Simulation summary

As measured, BeO (bromellite, P63mc) has a highest zone-centre phonon of 1097 cm⁻¹ (Raman). Calculations on BeO (space group P63/m) with DFT-r2SCAN (remark: without LO-TO splitting) yield a highest optical phonon frequency at Γ of 1067 cm-1.
With HSE06+D3, we obtain for Mo2WSe6 (space group Cm) (1.5 GPa) (remark: without LO-TO splitting) a highest optical phonon frequency at Γ of 365 cm-1.
Calculations on GaBNAs (space group P-6m2) with PBE0 yield a computed bandgap energy of 1.0 eV.
Calculations on LuScO3 (space group P21/m) with DFT-r2SCAN yield a mh* (harmonic average over directions) of 1.111 m0.
With DFT-r2SCAN, we obtain for CaMg2NP (space group P4/mmm) an average electron effective mass of 0.10 m0.
Calculations on CoTeI (space group Pmmn) (at 3 GPa) with vdW-DF2 yield a volume of 27 Å³/atom.
With r2SCAN+D3(BJ), we obtain for Zr3S2Se4 (space group R3) (-1% [0001] uniaxial strain) a strain energy of 0.297 meV/atom and a uniaxial normal stress (compression negative) of -0.394 GPa.
Calculations on ScSbSe3 (space group P21/m) (+1% [100] uniaxial strain) with r2SCAN+D3(BJ) yield a volume of 26 Å³/atom.
With SevenNet-l3i5 (machine-learned potential), we obtain for Sb2Ga2S5Se (space group C2) a bulk modulus B0 of 14 GPa.
With DFT-HSE06, we obtain for CuGa2PSe2 (space group I-4m2) an E_form of -0.6 eV/atom.
Calculations on SnSe2 (space group R3m) with rVV10 (remark: doubtful: it relaxed to a cell whose proportions differ from the given one's by over 8%) yield a lowest optical phonon frequency at Γ (imaginary shown as negative) of 51.32 cm-1.
With DFT-PBEsol, we obtain for Pb3Mg3Se5Te (space group P3m1) an average high-frequency dielectric constant of 7.059 and a n∞ (orientational average) of 2.657.
Experiment gives unstrained CaWO4 (I41/a) a volume of 13.03 Å³/atom (diffraction). With PET-MAD-S 1.6 (machine-learned potential), we obtain for scheelite CaWO4 ((001) plane strained biaxially by -0.75%) a volume of 13 Å³/atom.
With r2SCAN+rVV10, we obtain for MnCr7 (space group I4/mmm) (remark: doubtful) a volume of 13 Å³/atom.
With r2SCAN0, we obtain for Cd5ZnSSe5 (space group R3) a computed smallest direct gap of 2.773 eV.
With r2SCAN+D3(BJ)-ATM, we obtain for TaWMo2P4 (space group Pmm2) a DOS within ~0.2 eV of EF of 0.417 states/eV per atom.
Calculations on YScCuNi (space group F-43m) (in the YScIrNi lattice) with DFT-PBEsol yield a magnetization M of 0.0 μB per atom.
With DFT-PBEsol, we obtain for Mg3CdZn2O6 (space group P3m1) an E_form of -2.0 eV/atom.
Calculations on CuBi2MnO6 (space group C2/m) with PET-OMat-S (machine-learned potential) (remark: not the ground state) yield a volume of 13 Å³/atom.
Calculations on In5As4Sb (space group R3m) with DFT-PBEsol yield a lowest optical phonon frequency at Γ (imaginary shown as negative) of 26.82 cm-1.
With DFT-r2SCAN, we obtain for BaCaCuGa (space group R3m) a DOS within ~0.2 eV of EF of 0.731 states/eV per atom, a mean carrier speed at the Fermi energy of 3.174 10⁵ m/s, an orientationally averaged unscreened plasma frequency of 2.862 eV, a Drude ħω_p (ab-plane component) of 2.967 eV, a Drude plasma energy ħω_p along the c axis of 2.637 eV and a ρ0λ averaged over transport directions of 27.29 10⁻¹⁶ Ω m².
Calculations on Pb3CdS4 (space group Pmmm) with DFT-r2SCAN yield a mh* (harmonic average over directions) of 0.119 m0.
Calculations on In4GaP2As3 (space group R3m) with mTASK yield a computed smallest direct gap of 0.844 eV.
Calculations on AlGa2P2Sb (space group Cm) with DFT (LDA) yield a Voigt–Reuss–Hill shear modulus of 45.57 GPa, an aggregate Young's modulus Y (VRH) of 114.0 GPa, a Poisson's ratio from the Hill-averaged bulk and shear moduli of 0.250, an empirical Vickers hardness estimate of 6.880 GPa and a polycrystalline P-wave velocity of 5.603 km s⁻¹.
Calculations on MgAgAsO4 (space group Cmcm) with DFT-PBEsol (remark: doubtful) yield a mh* (harmonic average over directions) of 2.378 m0.
Calculations on Rb3Li2I5 (space group Immm) with DFT-HSE06 yield a volume of 39 Å³/atom.
Calculations on CuMn2InS4 (space group I-42m) (in the CuMn2InSe4 lattice) with DFT-HSE06 yield a computed smallest direct gap of 2.032 eV and a largest atomic spin magnetic moment of 4.577 μ_B.
Calculations on W4S5Se3 (space group P3m1) with HSE06+D3(BJ) yield a computed smallest direct gap of 1.272 eV.
Calculations on NbPtAl2 (space group P4/mmm) (+0.75% [001] uniaxial strain) with WC yield a DOS within ~0.2 eV of EF of 0.453 states/eV per atom, a mean carrier speed at the Fermi energy of 4.319 10⁵ m/s, a strain energy of 0.141 meV/atom and a uniaxial normal stress (compression negative) of 0.252 GPa.
With DFT-r2SCAN, we obtain for Tl3In2Cl2Br3 (space group Cm) (remark: doubtful: the cell and its end members may not have kept one structure) a ΔE_mix vs. C2/m Tl5Cl2Br3 and C2/m In5Cl2Br3 of 0.078 meV/atom.
With DFT-PBEsol, we obtain for LaPtAsO6 (space group P312) (on the lattice of LaPtSbO6) (remark: without LO-TO splitting) a highest optical phonon frequency at Γ of 652 cm-1.
With LAK, we obtain for Sr2PtH4 (space group I4/mmm) a volume of 15 Å³/atom.